| formula | space group | case | functional | remark | net spin moment [μB/atom] | observed |
|---|---|---|---|---|---|---|
| Fe2Ge3Si | Fmm2 | [001], [010] shear strain component = +1.5% | PBE | - | 0.00 | - |
| LiVF3 | R-3 | - | r²SCANh | - | 0.00 | - |
| ZrFeP | P-62m | - | PW91 | - | 0.36 | - |
| K3YMn2O6 | Pnnm | - | PBE+U | - | 0.00 | - |
| VHfTaSe6 | P3m1 | - | LDA | - | 0.10 | - |
| Co9Ni3Zn2P7 | P-6 | - | PBE | - | 0.00 | - |
| TiRuO4 | P21/c | - | PBE | - | 0.10 | - |
| VPt2Se4Te2 | P-3m1 | at p = 2 GPa | PBE+D3(BJ) | - | 0.17 | - |
| KCoF3 | P4/mmm | uniaxial ε_[100] = -3%, ε⊥ = 0 | PBEsol | - | 0.00 | - |
| WVS2Te2 | P3m1 | +1.5% biaxial strain in the (0001) plane | PBE | - | 0.12 | - |
| MnFe2Ge | R-3m | +3% biaxial (0001) strain at constant perpendicular cell length | PBE | doubtful | 0.00 | unstrained MnFe2Ge (alloy, P63/mmc): saturation moment per atom 1.275 μB (10 K, SQUID magnetometry up to 5 T) |
| RuFe6 | C2/m | uniaxial ε_[010] = +3%, ε⊥ = 0 | PBEsol | - | 2.08 | - |
| Bi2FeGaO6 | R3 | - | HSE06 | - | 0.50 | - |
| HfMnSi | Pnma | - | PBE | - | 0.51 | - |
| Eu3CdO4 | Pm-3m | - | r2SCAN | - | 2.58 | - |
| NiTiF6 | Fm-3m | - | WC | - | 0.25 | - |
| NaCl-type ErSb | - | +2% biaxial (111) strain at constant perpendicular cell length | PBE | - | 1.34 | - |
| VCo3N | Pm-3m | - | PBE | - | 0.96 | - |
| Ca4Fe9O17 | C2 | - | r2SCAN | - | 0.47 | - |
| Ta3FeS6 | P6322 | - | PBEsol | - | 0.06 | - |
| Zr2Fe3Ge | P6_3/mmc | -3.6% biaxial (0001) strain at constant perpendicular cell length | r2SCAN | - | 0.70 | - |
| Co5Ge2Si3 | C2/m | - | r2SCAN | - | 0.30 | - |
| W3ReS8 | P-6m2 | - | WC | - | 0.00 | - |
| CrZrF6 | Fm-3m | - | PBEsol | - | 0.50 | - |
| MnFe2CoGe2 | P3m1 | - | LAK | - | 1.33 | - |
| Sr2ZrRuO6 | P4/mmm | initial symmetry P4mm | PBE | - | 0.20 | - |
| RuRhCo2 | P4/mmm | - | PBE | - | 0.62 | - |
| VFe4ZnO8 | Imm2 | - | r2SCAN | - | 0.09 | - |
| AgCrSSe | R3m | - | mBJ | - | 0.75 | - |
| MoVS2Se2 | P-6m2 | - | SCAN | - | 0.17 | - |
| Li2MnCoAs2 | P-4m2 | (001) biaxial strain, ε = +2.4% | PBE | doubtful | 0.24 | - |
| VS2 | Pa-3 | +2% biaxial (001) strain at constant perpendicular cell length | revPBE | - | 0.51 | - |